{"formula": "orthorhombic Mo₂S₃Te", "sg": "Imm2, orthorhombic", "case": "+0.8% uniaxial strain along [100]", "xc": "PBE+D3(BJ)", "electron band mass [mₑ]": 0.62}
{"formula": "BaGeCO", "sg": "P3m1", "xc": "HSE", "computed min. direct gap [eV]": 1.991}
{"formula": "Ge3Si3N8", "sg": "Pm", "case": "+1.5% uniaxial strain along [100]", "xc": "r²SCAN", "computed bandgap energy [eV]": 3.85}
{"formula": "rhombohedral GeMgN₂", "sg": "R3̄m, rhombohedral", "case": "-2% biaxial strain in the (0001) plane", "xc": "GGA-PBEsol", "lattice parameter a [angstrom]": 2.905, "c-axis length [angstrom]": 14.99, "ρ [g/cm³]": 5.680, "mean nearest-neighbour distance [angstrom]": 2.055, "d_min(N–first shell) [angstrom]": 2.015, "longest N–X distance (X = first-shell neighbor) [angstrom]": 2.173, "experimental value": "unstrained GeMgN2 (Pna21): density 4.41 g/cm³ (X-ray density, X-ray powder diffraction)"}
{"formula": "monoclinic HfO₂", "sg": "P2₁/c, monoclinic", "xc": "PET-MAD-S 1.6 (machine-learned potential)", "mean atomic volume [Å3/atom]": 11.6, "experimental value": "volume 11.53 Å³/atom (diffraction)"}
{"formula": "cubic MoC", "sg": "Fm-3m", "xc": "PET-OMat-S (machine-learned potential)", "E_f [eV atom⁻¹]": 0.11, "experimental value": "MoC (simple hexagonal, P-6m2): formation enthalpy -8.4 kJ/mol (298 K)"}
{"formula": "monoclinic As₅Ga₈Sb₃", "sg": "Cm, monoclinic", "xc": "PET-OMat-S (machine-learned potential)", "E_f [eV atom⁻¹]": -0.24}
{"formula": "tetragonal Al₂LaO₆Y", "sg": "P4/mmm, tetragonal", "case": "at 10 GPa", "xc": "MACE-MPA-0+D3(BJ) (machine-learned potential)", "mean atomic volume [Å3/atom]": 10.0}